Q: What does r2SCAN+D3(BJ) give for a film with its surfaces parallel to the (100) planes of LaZnSbO (~8 Å thick, indexed on the ordered crystal's axes)?
A: The E_vac − E_VBM is 3.07 eV.

Task: estimate the r2SCAN result for a freestanding sheet of orthorhombic Cr3AlO4Cl4 (Amm2) (1 ML) (remark: doubtful).
Answer: E_vac − E_VBM 6.47 eV

Task: estimate the PBEsol result for the (10-10) surface of R8 Ge (R-3) (9.3 Å film, hydrogen-capped).
Answer: E_vac − E_VBM 4.42 eV

Q: What does PBEsol give for the (100) surface of ZrTiO4 (I-4m2) (5.8 Å film)?
A: The E_vac − E_VBM is 6.69 eV.

Q: What does PBE give for a trigonal InGaAlP3(11-20) slab (P3m1) (film 5.9 angstroms in thickness)?
A: The E_vac − E_VBM is 5.47 eV.

Task: estimate the r2SCAN result for the (100) surface of K2Zn6O7 (P42/mnm) (10.8 Å film).
Answer: E_vac − E_VBM 5.18 eV

Task: estimate the PBEsol result for a rhombohedral ordered In0.6Al0.4P0.4As0.6(11-20) slab (R3m) (film 8.3 angstroms in thickness).
Answer: E_vac − E_VBM 5.28 eV

Q: What does PBE give for a (100) film of Al3P2As (about 8 Å thick ({110} on the underlying cubic axes), with N for the outermost As)?
A: The E_vac − E_VBM is 5.26 eV.

Task: estimate the PBE result for a rhombohedral BaCP2(10-10) slab (R-3m) (film 6.0 angstroms in thickness).
Answer: E_vac − E_VBM 3.35 eV

Q: What does PW91 give for an orthorhombic GaAl2As3(100) slab (Imm2) (film 4.0 angstroms in thickness)?
A: The E_vac − E_VBM is 5.40 eV.

Task: estimate the HSE06@PBE result for a freestanding sheet of monoclinic BiSb5Se3Te6 (Cm) (1 ML).
Answer: E_vac − E_VBM 5.22 eV

Task: estimate the LDA result for a freestanding sheet of rhombohedral GaS (R-3m) (1 ML).
Answer: E_vac − E_VBM 6.45 eV
As measured, GaS (P63/mmc) has an ionisation energy of 6.5 eV (ultraviolet photoemission in ultrahigh vacuum).

Q: What does vdW-DF-cx give for a freestanding sheet of orthorhombic Ge2PBr (Pmn21) (2L)?
A: The E_vac − E_VBM is 5.43 eV.

Q: What does PBE give for a rhombohedral ordered Si0.5Ge0.5(0001) slab (R-3m) (19.4-Å-thick slab passivated with hydrogen)?
A: The E_vac − E_VBM is 4.58 eV.

Q: What does r2SCAN give for a sheet of ZrSn2S6?
A: The E_vac − E_VBM is 6.99 eV.

Task: estimate the LDA result for a cuprite Cu2O(111) slab (film 9.7 angstroms in thickness).
Answer: E_vac − E_VBM 5.12 eV
In experiments on it, the ionisation energy is 5.62 eV (cuprite, simple cubic, (111) face, 300 K, photoemission with 6 eV laser light).